Calculated properties

AuS2Cl in C2221 by SCAN+rVV10 => volume 24 Å³/atom
C48H20Cl4 in No. 2 by rVV10 => volume 10 Å³/atom [experiment: volume = 10.75 Å³/atom (200 K, diffraction)]
PbO in No. 38 by r2SCAN meta-GGA => volume 25 Å³/atom [experiment: PbO (P4/nmm): volume = 19.65 Å³/atom (30 K, diffraction)]
Ti6CuTeSe in No. 174 by r2SCAN meta-GGA => volume 17 Å³/atom
CsRbSnI6 in No. 129 by PET-OMat-S (machine-learned potential) => volume 48 Å³/atom
Sr3V2O8 in No. 166, -1.5% biaxial strain in the (0001) plane by CHGNet 0.3.0 (machine-learned potential) => volume 14 Å³/atom [experiment: unstrained Sr3V2O8 (R-3m): volume = 14.10 Å³/atom (diffraction)]
SrCuSBr in No. 129 by OFR2 => volume 23 Å³/atom
AuSbSe in C2/m by r2SCAN meta-GGA => volume 26 Å³/atom